Na₂MgZnB₂N₄ (C222, #21) by DFT-PBEsol => average volume per atom 14.4 Å³ per atom
CaHfN2 (R-3m) by SOGGA => average volume per atom 12.7 Å³ per atom
CaBeZn₂O₄ (I4̄2m, #121) by DFT (r2SCAN) (remark: doubtful: it relaxed to a cell whose proportions differ from the given one's by over 8%) => average volume per atom 10.7 Å³ per atom
CdSnSe (P3m1, #156) by HISS => average volume per atom 25.7 Å³ per atom
Li3LaBi2 (P-3m1) by MS1 => average volume per atom 24.0 Å³ per atom; vs expt.: volume 24.06 Å³/atom (200 K, diffraction)
Li4SrN2 (I41/amd) by DFT (r2SCAN) => average volume per atom 13.9 Å³ per atom
In₂Al₂PSb₃ (P4̄m2, #115) by GAM => average volume per atom 31.4 Å³ per atom
Cu₄SiGeTe₆ (Cm, #8) by DFT (r2SCAN) => average volume per atom 26.4 Å³ per atom
V₄WRu (Cmmm, #65) by BEEF-vdW => average volume per atom 13.9 Å³ per atom
AlB₂N₃ (P3m1, #156) by optPBE-vdW => average volume per atom 7.6 Å³ per atom
Ba₄N₂HBr (R3̄m, #166), -1.5% equibiaxial strain in (0001) by DFT-PBEsol => average volume per atom 25.1 Å³ per atom
LaInS₂ (R3̄m, #166) by TM => average volume per atom 28.2 Å³ per atom
GdOBr (P4/nmm, #129) by DFT-PBEsol => average volume per atom 20.9 Å³ per atom
Pb2CuAuO4 (P4/mmm) by DFT (r2SCAN) => average volume per atom 15.4 Å³ per atom
MnCr₂S₄ (P1̄, #2) by HSEsol (remark: doubtful) => average volume per atom 17.2 Å³ per atom; vs expt.: MnCr2S4 (Fd-3m): volume 18.45 Å³/atom (diffraction)
CsKAuAs (Ama2, #40) by r2SCAN+SOC => average volume per atom 33.7 Å³ per atom
SnWMoS6 (Cm) by rVV10 => average volume per atom 20.5 Å³ per atom
WTaAl10 (P312) by DFT-PBEsol => average volume per atom 15.5 Å³ per atom
Y₃BiO (Pm3̄m, #221) by DFT (LDA) => average volume per atom 20.7 Å³ per atom
AlSiO₃ (P3̄1m, #162) by DFT-PBEsol => average volume per atom 10.8 Å³ per atom
RaCd₂Sb₂ (P3̄m1, #164), under 6 GPa by DFT (r2SCAN) => average volume per atom 30.3 Å³ per atom
wurtzite InAs (P6₃mc, #186) by DFT (r2SCAN) => average volume per atom 28.5 Å³ per atom; vs expt.: InAs (F-43m): volume 27.79 Å³/atom (diffraction)
GaAl3PAs3 (Amm2), +3% biaxial strain in the (001) plane by PBEsol+D3(BJ) => average volume per atom 22.3 Å³ per atom
CaHgI₂ (R3̄m, #166) by DFT (LDA) => average volume per atom 36.1 Å³ per atom